DFT results

| formula | space group | case | functional | result | lab value |
|---|---|---|---|---|---|
| InAl3Sb3As | P3m1 | - | CAM-B3LYP | calculated Eg 2.87 eV | - |
| Li3PO4 | Pnma | +3% biaxial strain in the (010) plane | r²SCAN+D3(BJ)-ATM | calculated minimum direct band gap 6.498 eV | unstrained Li3PO4 (Pnma): optical gap 8.16 eV (single crystal, 293 K, optical absorption edge at K = 100 cm-1) |
| HfTiN2H2 | P4mm | - | MACE-MPA-0 (machine-learned potential) | elastic modulus C11 114.9 GPa; elastic modulus C12 242.6 GPa; elastic modulus C13 15.31 GPa; elastic modulus C33 177.1 GPa; elastic modulus C44 -70.41 GPa | - |
| Hf3Ge2 | P4/mbm | at 10 GPa | r2SCAN | volumetric change -6.121 % | - |